Simulation summary

With SevenNet-l3i5+D3(BJ) (machine-learned potential), we obtain for neutral oxygen at an interstitial site in Ga$_2$AlAs$_3$ (Cm) (pure-element reservoirs, 30-atom supercell) a ΔE$_f$ of -1.29 eV.
Calculations on a neutral nitrogen vacancy (site 8 of 12) in In$_4$YGaAl$_6$N$_{12}$ (P1) (pure-element reservoirs, 24-atom supercell) with GGA-PBEsol yield a ΔE$_f$ of 4.63 eV.
Calculations on Ni$_3$Sn$_4$(110) surface (C2/m) (11.6 Å thick film) with optB88-vdW (remark: doubtful: it includes the strain energy of another functional's geometry) yield a surface energy of 1.20 J/m².
Calculations on perovskite yttrium chromite(100) surface (11.1 Å thick film) with RPBE (remark: not the ground state) yield a net magnetic moment μ of 0.60 μB/atom.
Calculations on the (001) surface plane of FeSb$_2$ (iron diantimonide) (Pnnm) (6.6 Å thick film) with GGA-PBE yield a surface energy of 0.96 J/m².
With GGA-PBE, we obtain for lutetium at the barium position in ordered Ba$_{0.5}$Ca$_{0.5}$F$_2$ (R$\bar{3}$m) (1 out of 4) a net magnetic moment of the simulation cell (spin only) of 1 μ_B and a largest local spin magnetic moment μ$_{spin}$ of 0.079 μ_B.
With rev-vdW-DF2, we obtain for a sheet of MgPbO2 (P4mm) (2 layers) a cleaving energy of 0.20 J/m².
Calculations on FeB-type manganese monoboride(001) surface (8.2 Å thick film) with GGA-PBE yield a DOS within ~0.2 eV of E$_F$ of 0.652 states/eV per atom, a spin polarization near the Fermi level of 30.71 % and a largest local spin magnetic moment μ$_{spin}$ of 2.389 μ_B.
With optB86b-vdW, we obtain for Zr substituting for Nb in TaNbAs2 (Imm2) (11.1% Zr) a theoretical HOMO-LUMO gap of 0.000 eV.
Calculations on a neutral Pb vacancy in PbSiGe2 (Pmn21) (32-atom cell, from the pure elements) with r2SCAN+rVV10+SOC (remark: doubtful: it includes the strain energy of another functional's geometry) yield a ΔE$_f$ of 1.94 eV.
Calculations on the (111) surface of Cu2O (Pn-3m) (4.8 Å film) with GGA-PBEsol yield a conduction band minimum below the vacuum level of 4.41 eV. In the lab, Cu2O (cuprite, Pn-3m) shows an electron affinity of 3.3 eV (approximate).
Calculations on a neutral nitrogen vacancy in SrN$_2$ (strontium diazenide) (I4/mmm) (24 atoms per supercell) with GGA-PBEsol yield a DOS within ~0.4 eV of E$_F$ of 0.525 states/eV per atom.
Calculations on the (100) surface of BeZnSnGeP4 (I-4) (10.8 Å film) with r²SCAN (remark: doubtful: the gap is so narrow that the bands may be crossed or inverted) yield a theoretical smallest valence-to-conduction band gap at the same k-point of 0.372 eV.
With GGA-PBEsol, we obtain for MnFe3Co4P4 (Pm) a calculated density of 7.633 g/cm3, a mean nearest-neighbor separation of 2.175 Å, a lattice parameter a of 5.639 Å, a cell parameter along the b axis of 3.462 Å, a lattice parameter c of 6.487 Å and a β (conventional cell) of 90.07 °.
Calculations on Sc$_2$In$_2$AlN$_5$ (C2/m) with MACE-MPA-0 (machine-learned potential) yield an arithmetic mean of the Voigt and Reuss shear moduli of 107.9 GPa, a Young's modulus (Voigt–Reuss–Hill average) of 270.7 GPa, a Poisson's ratio (Voigt–Reuss–Hill average) of 0.254, a polycrystalline longitudinal sound velocity of 7.396 km/s, a shear sound speed (polycrystalline) of 4.245 km/s and a Debye temperature from elastic constants of 621.0 K.
Calculations on rutile magnesium fluoride(001) surface (7.5 Å thick film) with r²SCAN yield an ionization potential of 8.16 eV.
Calculations on ScZnAlO$_4$ (R3m) with rigid-ion Morse (force field) yield an atomic volume of 10.7 Å³/atom.
Calculations on the (010) surface of CdZnO2 (Pmn21) (18.3 Å film) with HSE03 yield a conduction band minimum below the vacuum level of 5.45 eV.
With GGA-PBEsol, we obtain for fcc nickel(111) surface (6.0 Å thick film) an E$_{vac}$ − E$_F$ of 5.19 eV. When the (111) surface of Ni (Fm-3m) is measured, the work function is 5.35 eV (fcc, (111) face).
With PET-OMat-S (machine-learned potential), we obtain for copper at the cobalt position in RhCo (R$\bar{3}$m) (1 out of 16) a ΔE$_{sub}$ of 0.06 eV.
With PBE+D3, we obtain for AuCuAl$_4$(100) surface (I422) (6.2 Å thick film) an E$_{vac}$ − E$_F$ of 4.36 eV.
With PBE+D3(BJ), we obtain for arsenic at the sulfur position in 2H-molybdenum disulfide (+0.75% biaxial strain in the (0001) plane, 1/16 doping) a ΔE$_{sub}$ of 1.93 eV.
Calculations on ferroelectric orthorhombic hafnium oxide with MACE-MPA-0+D3(BJ) (machine-learned potential) yield an atomic volume of 11.1 Å³/atom. In experiments on HfO2 (P21/c), the volume is 11.53 Å³/atom (diffraction).
With LDA, we obtain for CsSc$_3$Au$_2$Te$_6$(110) surface (C2/m) (8.0 Å thick film) a surface energy of 0.47 J/m².